Calculated properties

Ni₂Cr₃Te₆ (P3̄1m, No. 162) / r2SCANh / formation energy -0.40 eV/atom
NiAs-type MnO (P6₃/mmc, No. 194) / r2SCAN+U / atomic volume 10.8 Å3/atom; vs experiment: MnO (Fm-3m): volume = 10.97 Å³/atom (diffraction)
CrFeGe (P6̄2m, No. 189) / DFT (r2SCAN) / atomic volume 13.7 Å3/atom
BiGaO₂(CO₃) (P2₁/c, No. 14) / r2SCAN+rVV10 / atomic volume 11.2 Å3/atom